Calculated properties

Co2GeSi (P21), -1.2% uniaxial strain along [001] / DFT-r2SCAN / volume 11.2 Å³/atom
Fe3Mn (Pmm2, orthorhombic) / MEAM (force field) / volume 11.9 Å³/atom
AlNi2W (Fm-3m, cubic), at 16 GPa / PET-OMAD-S (machine-learned potential) / volume 11.7 Å³/atom
MgCdZnO3 (Cm) / DFT-PBEsol / volume 13.1 Å³/atom
Si5Ge2Sn3 (Cm, monoclinic), +1% biaxial strain in the (001) plane / GFN1-xTB (tight binding) / volume 25.4 Å³/atom
PbAs2S2Te2 (R3m, rhombohedral) / DFT (LDA) / volume 24.0 Å³/atom
lanthanum iron oxide (LaFeO3) (Imma, orthorhombic), at 3 GPa / MACE-MPA-0 (machine-learned potential) / volume 12.4 Å³/atom [observed: LaFeO3 (Pnma) at ambient pressure: volume 12.11 Å³/atom (diffraction)]
GaInNAs (Pmm2, orthorhombic) / PET-OMat-S (machine-learned potential) / volume 19.5 Å³/atom
AuCuSc2O4 (P-6m2), at 9 GPa / DFT (LDA) / volume 12.0 Å³/atom
NbRuSr2O6 (P4/mmm, tetragonal) / SevenNet-0 (machine-learned potential) / volume 13.2 Å³/atom
Ta2ScAlO8 (P2, monoclinic), at 4 GPa / DFT (LDA) / volume 10.3 Å³/atom
T-lanthanum copper oxide (I4/mmm, tetragonal), +1.2% biaxial strain in the (110) plane / DFT-PBE / volume 13.9 Å³/atom [observed: unstrained La2CuO4 (Cmce): volume 13.63 Å³/atom (diffraction)]
RuPdSi (P-62m, hexagonal) / PET-OMat-S (machine-learned potential) / volume 14.2 Å³/atom
In5PAs2Sb2 (Cm) / DFT-PBE / volume 31.5 Å³/atom
CuO (Cmce) / rVV10 / volume 10.8 Å³/atom [observed: CuO (C2/c): volume 10.13 Å³/atom (diffraction)]
Zr2SrBaO6 (Cmmm, orthorhombic) / DFT-PBE / volume 15.0 Å³/atom
Ag4VO4 (I-4) / PET-OMat-S (machine-learned potential) / volume 15.4 Å³/atom
Fe2Co2PdNi (Cm) / EAM (force field) / volume 12.0 Å³/atom
hexagonal tantalum disilicide, -1.5% uniaxial strain along [1-100] / DFT-PBEsol / volume 14.2 Å³/atom [observed: unstrained TaSi2 (P6422): volume 14.47 Å³/atom (diffraction)]
PdCuNa4F8 (P-1, triclinic) / DFT-r2SCAN / volume 12.5 Å³/atom
Ti12Cd2TlSn (P-6m2) / DFT-r2SCAN / volume 17.9 Å³/atom
GeSi2N4 (Pm), at 20 GPa / GFN1-xTB (tight binding) / volume 10.4 Å³/atom
GeSi3C3Sn (R3m) / PET-OMAD-S (machine-learned potential) / volume 13.9 Å³/atom
M-yttrium orthoniobate, -1.6% uniaxial strain along [100] / DFT-PBEsol / volume 12.0 Å³/atom [observed: unstrained YNbO4 (C2/c): volume 12.36 Å³/atom (diffraction)]